Computed values

| formula | space group | system | expt. | theory | remark | result |
|---|---|---|---|---|---|---|
| HgV2O6 | Amm2 | - | - | HSE | - | ρ 4.126 g/cc; average nearest-neighbor distance ⟨d_NN⟩ 1.776 Å; cell parameter a 5.182 Å; b 6.010 Å; length of lattice vector c 10.30 Å; average distance from the Hg site to its 5 nearest neighbors 2.301 Å |
| Sn3Se5Te | Cm | - | - | PET-OMAD-S (machine-learned potential) | doubtful: it includes the strain energy of another functional's geometry | formation enthalpy -0.14 eV/atom |
| RhPtCuAl3 | Pmm2 | - | - | PET-OMat-S (machine-learned potential) | - | formation enthalpy -0.29 eV/atom |
| YScIn2N4 | I-4m2 | - | - | mBJ | - | calculated smallest direct gap 2.321 eV |
| hexagonal Rb2MnF6 | - | spins alternating (0001) planes | - | r²SCANh | - | calculated energy band gap 4.99 eV |
| C28H10F8Se4 | P21/c | on the lattice of C28H10F8S4 | - | PBE0-1/3 | - | calculated smallest direct gap 3.247 eV |
| quaternary Heusler MnFeCoGa | - | +1.5% biaxial strain in the (001) plane, other dimensions held | - | PBEsol+DMFT | - | maximum long-time d-shell magnetic moment in the paramagnetic phase 3.153 Bohr magnetons; highest instantaneous on-site magnetic moment of the d electrons 3.406 Bohr magnetons |
| CaGd2Zn6 | P6/mmm | - | - | GGA-PBEsol | - | density of states N(E) averaged over approximately E_F ± 0.2 eV 0.756 states/eV per atom; spin polarization ratio near the Fermi energy 0.41 %; maximum site-projected spin moment 6.854 Bohr magnetons |
| Rh3Li2 | R-3m | - | - | GGA-PBEsol | - | density of states N(E) averaged over approximately E_F ± 0.2 eV 0.944 states/eV per atom |
| Nb2RuIrO8 | Imm2 | +1.5% biaxial strain in the (001) plane | - | r²SCAN | - | volume 11.5 Å³/atom |
| WV2O6 | C2 | - | WV2O6 (P42/mnm): ordered moment 0.9 μB (for V, neutron powder diffraction) | HSE | not the ground state | maximum site-projected spin moment 1.429 Bohr magnetons |
| wurtzite ZnS | P63mc | - | band gap 3.91 eV (2H, 2 K, gap at Gamma) | HSE | - | calculated smallest direct gap 3.363 eV |
| Cu3Bi | I4/mmm | on the lattice of Ni3Bi | - | r²SCAN | - | density of states N(E) averaged over approximately E_F ± 0.2 eV 0.316 states/eV per atom; mean Fermi speed 9.286 10⁵ m/s |
| MgYRh2Si2 | P-3m1 | - | - | GGA-PBEsol | - | stiffness matrix element C33 177.1 GPa; stiffness matrix element C44 66.15 GPa; VRH Poisson's ratio 0.272; polycrystalline longitudinal sound velocity 5.803 km s⁻¹; S-wave velocity of the polycrystalline material 3.247 km s⁻¹; elastic Debye temperature θ_D 423.3 K |
| PuIr3B2 | P6/mmm | - | - | GGA-PBEsol | - | magnetic moment per atom 0.86 μB/atom |
| Tl2ZnSnSe4 | I-42m | - | - | MS-PBEl | - | volume 28.6 Å³/atom |
| SnHgS2 | P3m1 | at 2 GPa | - | GGA-PBEsol | doubtful: the gap is so narrow that the bands may be inverted | m_h* (harmonic average over directions) 0.492 m0 |
| Mg2AlSi2 | Immm | - | - | HSE | - | volume 18.0 Å³/atom |
| Co3Rh3Pt2 | Pmm2 | on the lattice of Fe3Co3Pt2 | - | GGA-PBEsol | - | density of states N(E) averaged over approximately E_F ± 0.2 eV 1.221 states/eV per atom; spin polarization ratio near the Fermi energy -5.60 %; maximum site-projected spin moment 1.805 Bohr magnetons |
| LaRh2O6 | P-31m | +2.4% biaxial strain in the (10-10) plane | - | r²SCAN | - | magnetic moment per atom 0.33 μB/atom |
| Cs4BeAsP | R3m | - | - | WC | - | m_h* (harmonic average over directions) 1.074 m0 |
| TiCr2AlC2 | P63/mmc | at 5 GPa | - | PBEsol+DMFT | - | maximum long-time d-shell magnetic moment in the paramagnetic phase 0.494 Bohr magnetons; highest instantaneous on-site magnetic moment of the d electrons 1.956 Bohr magnetons; m*/m_band 1.477 |
| Sn5SiGe6 | P3m1 | - | - | PET-OMAD-S (machine-learned potential) | - | Voigt–Reuss–Hill shear modulus 25.87 GPa; modulus of elasticity (Hill average) 66.62 GPa; stiffness matrix element C11 90.88 GPa; stiffness matrix element C12 34.96 GPa; stiffness matrix element C13 29.69 GPa; stiffness matrix element C33 99.62 GPa |
| BaHg2 | Imma | - | - | HSE | - | volume 31.9 Å³/atom |